{"formula": "cubic Laves phase PuRh₂", "measured": "volume = 17.49 Å³/atom (diffraction)", "xc": "DFT (PBEsol)", "cell volume per atom [A^3/atom]": 17}
{"formula": "TaRh₃Co₃Al", "sg": "Amm2", "xc": "MACE-MPA-0 (machine-learned potential)", "cell volume per atom [A^3/atom]": 13}
{"formula": "TiNbC", "sg": "P3m1", "case": "P3m1 configuration, 50% heteroatomic pairs", "xc": "PET-OMat-S (machine-learned potential)", "cell volume per atom [A^3/atom]": 14}
{"formula": "NaBaOH", "sg": "P4/nmm", "xc": "DFT (PBEsol)", "cell volume per atom [A^3/atom]": 17}